Computed values

Task: estimate the PBE result for Sc2TiNi2Si3 (Cmcm).
Answer: E<sub>form</sub> -0.83 eV/atom

Q: What does r2SCAN give for GaCuKO<sub>3</sub> (C2/c, No. 15)?
A: The magnetization M is 0.00 μB per atom.

Q: What does r2SCAN+rVV10 give for fergusonite NbLuO<sub>4</sub>?
A: The magnetization M is 0.00 μB per atom.

Q: What does r2SCAN+U give for MnF<sub>3</sub> (P3<sub>1</sub>21, No. 152)?
A: The cell volume per atom is 14.3 Å^3/atom.
Measurements on MnF3 (C2/c) find a volume of 12.55 Å³/atom (diffraction).

Q: What does r2SCAN give for Os<sub>2</sub>LiP<sub>2</sub> (I4/mmm, No. 139)?
A: The E<sub>form</sub> is -0.47 eV/atom.

Task: estimate the r2SCAN+U result for Fe<sub>2</sub>NaO<sub>3</sub> (P2<sub>1</sub>/m, No. 11).
Answer: largest site-resolved magnetic moment 3.91 μ_B, μ_0M_s 0.18 T and energy gain of the FM state over the most stable alternative spin configuration -55 meV per magnetic atom

Task: estimate the r2SCAN+D4 result for C<sub>3</sub>O<sub>3</sub>N<sub>3</sub>Cl<sub>3</sub> (R-3c, No. 167).
Answer: magnetization M 0.00 μB per atom

Task: estimate the r2SCAN+U result for CoNiF<sub>4</sub> (I4<sub>1</sub>md, No. 109).
Answer: largest site-resolved magnetic moment 2.63 μ_B, μ_0M_s 0.00 T and energy gain of the FM state over the most stable alternative spin configuration -16 meV per magnetic atom